With r2SCAN, we obtain for a (12-32)-oriented surface of rhombohedral Ta₂NiBe₃ intermetallic [R-3m] a surface energy σ of 2.92 J m-2.

Calculations on rhombohedral aluminum hafnium nitride (AlHf₆N₄) [R-3m] with PBEsol yield an atomic volume of 13.9 A^3/atom.

With r2SCAN, we obtain for orthorhombic molybdenum osmium boride (MoOsB₄) [Pmma] a shear modulus G of 267 GPa and an E of 629 GPa.

With r2SCAN, we obtain for monoclinic BaAuSbTe₃ [P2₁/c] a formation energy of -0.74 eV/atom.

Calculations on PtAuTe4 [P-3m1] (wavelength: 633, thickness: 10) with r2SCAN+D4 yield a yellowness (b*) of 8, a chroma of 8, a flat-surface solar absorptance of 25 %, a visible light transmittance of a film 10 nm thick of 24 %, a width of the energy window where the principal components of Re ε differ in sign of 0.00 eV and a polarised reflectance contrast ΔR at 633 nm of 4 points.

Calculations on monoclinic ZnGeAsP [Cc] with r2SCANh yield a formation energy of -0.27 eV/atom.

Calculations on chalcopyrite AgGaTe₂ (temperature: 300) with Boltzmann equation in PBEsol yield an average phonon thermal conductivity at 300 K from Boltzmann transport with the PBEsol functional of 2.46 W/(m·K), a lowest directional κ_L at 300 K from the PBEsol phonon Boltzmann transport equation of 2.46 W/(m·K), a PBEsol-BTE phonon thermal conductivity anisotropy factor (maximum/minimum) at T = 300 K of 1.00, a phonon ⟨Γ/ω⟩ at 300 K (PBEsol, BTE) of 2.62 % and a fraction of lattice thermal conductivity due to wave-like tunneling at 300 K from the Boltzmann transport equation with PBEsol of 3.46 %. In the lab, it shows a thermal conductivity of 1 W/(m K) (chalcopyrite, 300 K).

Calculations on MgCd2In2As2Se2S [Imm2] (bands: hse06, direction: fastest, kelvin: 300, field: 100, length: 50) with ensemble Monte Carlo (on r2SCAN's valleys corrected by HSE06) yield a peak drift velocity v_p of electrons of 2.25 10⁷ cm/s, a field strength at which the electron drift velocity rises to 90% of its maximum of 13 kV/cm, a field E_peak of maximum electron drift velocity of 18 kV/cm, an electron velocity roll-off from the peak field E_p to 2E_p of 31 %, an electron ⟨v⟩ over the first 50 nm travelled at F = 100 kV/cm of 4.62 10⁷ cm/s and an electron mobility parallel to the electric field (Monte Carlo) of 2000 cm²/Vs.

Calculations on MgAl2SiAs4 [I-42m] with r2SCAN yield an atomic volume of 23.1 A^3/atom.

Calculations on trigonal zinc cobalt manganese nitride (Zn₂CoMn₉N₁₂) [P3m1] with r2SCAN yield a site magnetic moment (max.) of 2.80 Bohr magnetons, a volume magnetization μ_0M of 0.34 T and a modulus of the electron spin polarization P(E_F) of 34 %.

With r2SCAN, we obtain for monoclinic Li₃MgZrNb₃W₄O₂₄ [P2] a ρ_calc of 6.15 g/cm^3, an energy relative to the most stable decomposition products of 23 meV atom⁻¹ and a cohesive energy (E_coh) of 6.32 eV/atom.

With r2SCAN, we obtain for hexagonal CdGa₄ON₄ [P6₃mc] an atomic volume of 12.1 A^3/atom.

With r2SCAN, Reuss's bound at 300 K, we obtain for scheelite-type YAsO₄ a r2SCAN Reuss-averaged bulk modulus at 300 K of 150.9 GPa. When it is measured, the bulk modulus is 149 GPa (powder, 295 K, synchrotron XRD in a diamond-anvil cell).

Calculations on CaAuO2 [Cmce] with an independent-particle absorption spectrum (r2SCAN, shifted to HSE06's gap) yield a computed absorption onset relative to the band gap of 0.29 eV, a birefringence value (Δn) at λ = 589 nm of 0.985 and a refractive index at 589 nm of 2.81.

With HSE06, we obtain for monoclinic GeWO₄ [C2/m] a computed bandgap of 1.08 eV.

With HSE06, we obtain for hexagonal copper sulfide (Cu₂S) [P6₁22] a net magnetization of 0.00 μB per atom.